First-principles data

Within PBE, orthorhombic Nb-Ga compound Nb5Ga13 (space group Cmmm) is found to have an a of 3.800 Å, a lattice parameter b of 40.61 Å, a c-axis length of 3.798 Å, a mass density of 7.767 g/cm³, a mean nearest-neighbor separation of 2.685 Å and a d_max from Ga to its first coordination shell of 3.188 Å. When it is measured, a = 3.778, b = 40.335, c = 3.778 Å (diffraction, on the paper's own axes).